Calculated properties

DFT-r2SCAN run on CoMnSi₂Sr (No. 123) finished: atomic volume = 18 Å3/atom
DFT-PBE run on MnRh₂V (No. 225) finished: atomic volume = 14 Å3/atom
DFT-r2SCAN run on As₄Ba₂CdMn₃ (No. 21) finished: atomic volume = 24 Å3/atom
DFT-r2SCAN run on CoGaY (No. 62), NSP calculation finished: atomic volume = 17 Å3/atom
r²SCAN+rVV10 run on NaNiF4 (P21/c) finished: atomic volume = 12 Å3/atom
r²SCAN+rVV10 run on Ag₂CdPbS₄ (No. 7) finished: atomic volume = 25 Å3/atom
DFT-r2SCAN run on MnO₆SbSr₂ (No. 87) finished: atomic volume = 12 Å3/atom
r²SCAN+rVV10 run on HgSe₂Sn (No. 166) finished: atomic volume = 28 Å3/atom
DFT-r2SCAN run on ordered HfTiSb₀.₅As₀.₅ (No. 99) finished: atomic volume = 19 Å3/atom
r²SCAN+U run on MnO₆TbW (No. 1) finished: atomic volume = 12 Å3/atom
DFT-r2SCAN run on B₂Co₃Gd (No. 191) finished: atomic volume = 11 Å3/atom [expt.: volume 11.15 Å³/atom (diffraction)]
DFT-r2SCAN run on La₂Sb₄Zn (No. 115) finished: atomic volume = 29 Å3/atom
DFT-r2SCAN run on Cr₃KS₄Se (No. 12) finished: atomic volume = 20 Å3/atom
DFT-r2SCAN run on Be₅Fe (No. 216), NSP calculation finished: atomic volume = 8 Å3/atom
DFT-r2SCAN run on Fe₄O₁₁Sr₄ (No. 139) finished: atomic volume = 12 Å3/atom [expt.: Fe4O11Sr4 (Cmmm): volume 12.17 Å³/atom (diffraction)]
DFT-r2SCAN run on Cu₂Li₂N₂Sr (No. 141) finished: atomic volume = 13 Å3/atom